Simulation summary

r²SCANh gives Cu9Al27SbAs17Se18 [No. 25] a formation energy of -0.71 eV/atom.
r²SCAN predicts that LiCo2S4 [No. 227] has a formation energy of -0.64 eV/atom.
r²SCAN+rVV10 predicts that chalcopyrite copper aluminum ditelluride has a formation energy of -0.40 eV/atom.
r²SCAN gives CaTiSiO5 [C2/c] a formation energy of -3.32 eV/atom. As measured, CaTiSiO5 (titanite, P21/c) has a formation enthalpy of -2603 kJ/mol (298 K).
HSE06 gives thorium silicate [No. 14] a formation energy of -3.47 eV/atom. Measurements on it find a formation enthalpy of -2111 kJ/mol (by oxide melt solution calorimetry).
r²SCAN gives zinc orthoarsenite [No. 55] a formation energy of -1.52 eV/atom.
HSE06 predicts that ordered Mg0.75Zn0.25Te [No. 121] has a formation energy of -0.93 eV/atom.
HSE06 predicts that scheelite-type lead molybdate has a formation energy of -1.78 eV/atom. Experimentally, it has a formation enthalpy of -1053 kJ/mol, or -1.819 eV/atom (298 K, Kubaschewski's thermochemical tables).
r²SCAN gives Sc2NbAlB8 [No. 191] a formation energy of -0.72 eV/atom.
r²SCANh predicts that Be8Sn7CAs12P4 [P1] has a formation energy of -0.15 eV/atom.
r²SCAN+rVV10 gives PtC6N4H12Cl2 [No. 2] a formation energy of -0.13 eV/atom.
r²SCAN+U predicts that In11GaW12O48 [No. 65] has a formation energy of -2.08 eV/atom.
r²SCAN+rVV10 gives Na2Hf(OH)6 [No. 148] a formation energy of -1.80 eV/atom.
r²SCAN predicts that BaPtSn3 [No. 107] has a formation energy of -0.73 eV/atom.
vdW-DF-cx gives ordered Sn0.2Si0.8Te0.8Se0.2 [No. 160] a formation energy of 0.05 eV/atom.
r²SCAN predicts that Ta3Mo3N4 [No. 99] has a formation energy of -0.86 eV/atom.
r²SCAN predicts that Zr3Ga [No. 221] has a formation energy of -0.35 eV/atom.
r²SCANh predicts that Ca8Ta11PO38 [No. 3] has a formation energy of -3.13 eV/atom.
HSE06+D3 gives RbInTe [No. 62] a formation energy of -0.67 eV/atom.
r²SCAN gives Y6Ni2Pt [P-62m] a formation energy of -0.45 eV/atom.
r²SCAN predicts that SrCu3Ga2 [No. 63] has a formation energy of -0.26 eV/atom.
r²SCAN gives Bi3AsS3 [No. 11] a formation energy of -0.26 eV/atom.
r²SCANh predicts that Hg2ZnSe3 [No. 9] has a formation energy of -0.49 eV/atom.
r²SCAN+rVV10 predicts that Sc4AsS3 [No. 139] has a formation energy of -2.03 eV/atom.